Compound & Symmetry & lab value & Method & Result \\
\hline
ReF4 & P42/mnm & - & r2SCAN+rVV10 & theoretical direct band gap 2.10 eV \\
strontium calcium cobalt hydride SrCaCoH₅ & Imm2, #44 & - & DFT-HSE06 & theoretical direct band gap 1.36 eV \\
Co2O(SO4) & I41/amd & - & r2SCAN+U & max. AM spin splitting 0.22 eV; average AM spin splitting 0.048 eV; altermagnetic (AM) stabilisation energy ΔE = min(E$_{non}$-AM) − min(E$_{AM}$) 0.8 meV per magnetic atom \\
K$_{3}$O(NO$_{3}$) & R3m & - & r2SCAN+rVV10 & D$_{calc}$ 2.37 g/cm^3; E$_{compound}$ − E$_{competing}$ phases 70 meV/atom; E$_{coh}$ 3.52 eV/atom \\
PdBi & P2$_{1}$3 & PdBi (P63/mmc): volume = 22.04 Å³/atom (diffraction) & DFT-r2SCAN & average volume per atom 22 Å^3/atom \\
U5O13 & Pbam & - & r2SCAN+U & E$_{compound}$ − E$_{competing}$ phases 1 meV/atom \\
Be$_{6}$B$_{2}$Se$_{9}$ & P31m & - & DFT-r2SCAN & theoretical E$_{gap}$ 2.5 eV \\
BaSrFe$_{2}$O$_{6}$ & R$\bar{3}$m & - & PBE+U & D$_{calc}$ 5.54 g/cm^3; electronic density of states at the Fermi level N(E$_{F}$) 0.13 per eV per atom \\